{"formula": "Cu3Sn2S2", "sg": "R-3m, no. 166", "case": "at the lattice parameters of Pd3Sn2S2", "xc": "r2SCAN", "remark": "doubtful", "electronic density of states near the Fermi level (within about 0.2 eV) [states/eV per atom]": 0.462}
{"formula": "La2NiN2", "sg": "I4/mmm", "xc": "r2SCAN", "electronic density of states near the Fermi level (within about 0.2 eV) [states/eV per atom]": 0.230}
{"formula": "In2Al2NSb3", "sg": "Pmm2, no. 25", "xc": "r2SCAN", "electronic density of states near the Fermi level (within about 0.2 eV) [states/eV per atom]": 0.124}
{"formula": "Ti2SiGe", "sg": "P2/m", "xc": "WC", "electronic density of states near the Fermi level (within about 0.2 eV) [states/eV per atom]": 0.584, "average Fermi velocity [10⁵ m/s]": 3.559}
{"formula": "Nb3W2Al", "sg": "P4/mmm, no. 123", "xc": "BEEF-vdW", "electronic density of states near the Fermi level (within about 0.2 eV) [states/eV per atom]": 0.606}
{"formula": "ordered Ta2W0.5Mo0.5Cu", "sg": "Amm2, no. 38", "xc": "AM05", "electronic density of states near the Fermi level (within about 0.2 eV) [states/eV per atom]": 0.772}
{"formula": "antiperovskite La3CSn", "xc": "HSE06", "electronic density of states near the Fermi level (within about 0.2 eV) [states/eV per atom]": 0.398}
{"formula": "Ta2CrIr", "sg": "P4/mmm, no. 123", "case": "under 8 GPa pressure", "xc": "r2SCAN", "electronic density of states near the Fermi level (within about 0.2 eV) [states/eV per atom]": 0.623, "average Fermi velocity [10⁵ m/s]": 4.049}
{"formula": "VMo", "sg": "Imma, no. 74", "xc": "r2SCAN", "electronic density of states near the Fermi level (within about 0.2 eV) [states/eV per atom]": 0.706, "average Fermi velocity [10⁵ m/s]": 5.052, "intraband plasma frequency ω_p (isotropic average) [eV]": 6.485, "product of resistivity and electron mean free path, averaged over directions [10⁻¹⁶ Ω m²]": 7.462}
{"formula": "ZrRh2Au", "sg": "P4/mmm", "xc": "vdW-DF-cx", "electronic density of states near the Fermi level (within about 0.2 eV) [states/eV per atom]": 0.818, "average Fermi velocity [10⁵ m/s]": 3.176}
{"formula": "Mg4In3Ga", "sg": "P4/mmm", "xc": "optB86b-vdW", "electronic density of states near the Fermi level (within about 0.2 eV) [states/eV per atom]": 0.374}
{"formula": "Ti3C2", "sg": "P-3m1, no. 164", "xc": "PBEsol", "electronic density of states near the Fermi level (within about 0.2 eV) [states/eV per atom]": 0.607}
{"formula": "Zr4InO2Se", "sg": "P-6m2", "xc": "PBEsol", "electronic density of states near the Fermi level (within about 0.2 eV) [states/eV per atom]": 0.619, "G_H [GPa]": 55.53, "VRH-averaged elastic modulus E [GPa]": 146.8, "elastic constant C11 [GPa]": 185.7, "elastic constant C12 [GPa]": 88.11, "elastic constant C13 [GPa]": 122.2}
{"formula": "Ta2W3Ti2", "sg": "R-3m, no. 166", "case": "at the lattice parameters of Ta2W3Mo2", "xc": "optB88-vdW", "electronic density of states near the Fermi level (within about 0.2 eV) [states/eV per atom]": 1.269}
{"formula": "HfZr2VN4", "sg": "P2/m, no. 10", "case": "at the lattice parameters of HfZr2TaN4", "xc": "HSE06", "electronic density of states near the Fermi level (within about 0.2 eV) [states/eV per atom]": 0.186, "DOS spin polarization near E_F [%]": -31.22, "largest on-site spin moment [Bohr magnetons]": 2.064}
{"formula": "Nb2PtAu", "sg": "I4/mmm, no. 139", "xc": "PBEsol", "electronic density of states near the Fermi level (within about 0.2 eV) [states/eV per atom]": 0.700, "average Fermi velocity [10⁵ m/s]": 5.410, "G_H [GPa]": 93.99, "VRH-averaged elastic modulus E [GPa]": 247.8, "elastic constant C11 [GPa]": 280.1, "elastic constant C12 [GPa]": 195.2}
{"formula": "Ir", "case": "+1.6% axial strain in the [110] direction", "xc": "vdW-DF-cx", "electronic density of states near the Fermi level (within about 0.2 eV) [states/eV per atom]": 0.944, "average Fermi velocity [10⁵ m/s]": 7.670, "intraband plasma frequency ω_p (isotropic average) [eV]": 10.51, "product of resistivity and electron mean free path, averaged over directions [10⁻¹⁶ Ω m²]": 3.710, "ΔE vs. the undeformed cell [meV atom⁻¹]": 6.438, "σ_uniaxial (tensile > 0) [GPa]": 9.031, "expt.": "Ir (Fm-3m): product of resistivity and mean free path 3.8 10⁻¹⁶ Ω m² (film, 295 K, by Fuchs' model, Fuchs-Sondheimer fit of resistivity against thickness)"}
{"formula": "NbVTa2", "sg": "Fm-3m, no. 225", "xc": "r2SCAN+SOC", "electronic density of states near the Fermi level (within about 0.2 eV) [states/eV per atom]": 1.517, "average Fermi velocity [10⁵ m/s]": 4.499}
{"formula": "Mn2IrGe", "sg": "P4/mmm", "xc": "r2SCAN+rVV10", "electronic density of states near the Fermi level (within about 0.2 eV) [states/eV per atom]": 0.416, "average Fermi velocity [10⁵ m/s]": 4.408, "DOS spin polarization near E_F [%]": -32.32, "largest on-site spin moment [Bohr magnetons]": 3.670}
{"formula": "NbW4", "sg": "I4/m, no. 87", "xc": "r2SCAN+SOC", "electronic density of states near the Fermi level (within about 0.2 eV) [states/eV per atom]": 0.365}
{"formula": "Sc2S", "sg": "P6_3/mmc, no. 194", "case": "at the lattice parameters of Sc2Se", "xc": "LDA", "electronic density of states near the Fermi level (within about 0.2 eV) [states/eV per atom]": 1.757}
{"formula": "TaWS3Te", "sg": "P3m1", "xc": "TASK", "electronic density of states near the Fermi level (within about 0.2 eV) [states/eV per atom]": 0.398}
{"formula": "alpha-SnO", "case": "uniaxially strained by -3% along [110], zero transverse strain", "xc": "LDA", "electronic density of states near the Fermi level (within about 0.2 eV) [states/eV per atom]": 0.062}
{"formula": "Sr2BaCd", "sg": "P4mm, no. 99", "xc": "r2SCAN", "electronic density of states near the Fermi level (within about 0.2 eV) [states/eV per atom]": 1.010, "average Fermi velocity [10⁵ m/s]": 3.074}
{"formula": "TaNiSi", "sg": "F-43m, no. 216", "case": "-2% (001) biaxial strain", "xc": "r2SCAN+rVV10", "electronic density of states near the Fermi level (within about 0.2 eV) [states/eV per atom]": 0.670, "average Fermi velocity [10⁵ m/s]": 4.084, "intraband plasma frequency ω_p (isotropic average) [eV]": 4.813, "basal-plane Drude plasma energy ħω_p [eV]": 4.937, "Drude ħω_p (c-axis component) [eV]": 4.556, "product of resistivity and electron mean free path, averaged over directions [10⁻¹⁶ Ω m²]": 9.397}
{"formula": "Co3Ge", "sg": "Pm-3m, no. 221", "xc": "r2SCAN+SOC", "electronic density of states near the Fermi level (within about 0.2 eV) [states/eV per atom]": 1.447, "largest on-site spin moment [Bohr magnetons]": 1.679, "max. abs. orbital moment on a single atom [Bohr magnetons]": 0.103}
{"formula": "Ti4NbCo5", "sg": "P4/mmm", "case": "at 1.5 GPa", "xc": "PBEsol", "electronic density of states near the Fermi level (within about 0.2 eV) [states/eV per atom]": 0.978, "DOS spin polarization near E_F [%]": 13.06, "largest on-site spin moment [Bohr magnetons]": 0.784}
{"formula": "Ta2W2MoN5", "sg": "P3m1, no. 156", "xc": "HSE06", "electronic density of states near the Fermi level (within about 0.2 eV) [states/eV per atom]": 0.355}
{"formula": "Pt2Ge", "sg": "I4/mmm, no. 139", "xc": "r2SCAN", "electronic density of states near the Fermi level (within about 0.2 eV) [states/eV per atom]": 0.254, "average Fermi velocity [10⁵ m/s]": 10.90, "intraband plasma frequency ω_p (isotropic average) [eV]": 7.126, "basal-plane Drude plasma energy ħω_p [eV]": 5.912, "Drude ħω_p (c-axis component) [eV]": 9.080, "product of resistivity and electron mean free path, averaged over directions [10⁻¹⁶ Ω m²]": 11.30}
{"formula": "Nb2AlC", "sg": "R-3m, no. 166", "case": "+3% biaxial strain in (0001), no Poisson relaxation", "xc": "rMS-RPBEl", "electronic density of states near the Fermi level (within about 0.2 eV) [states/eV per atom]": 0.537, "average Fermi velocity [10⁵ m/s]": 4.223}
{"formula": "Mg2BiS", "sg": "R-3m, no. 166", "xc": "AM05+SOC", "electronic density of states near the Fermi level (within about 0.2 eV) [states/eV per atom]": 0.232}
{"formula": "HfNbCN", "sg": "Pmma, no. 51", "xc": "WC", "electronic density of states near the Fermi level (within about 0.2 eV) [states/eV per atom]": 0.312}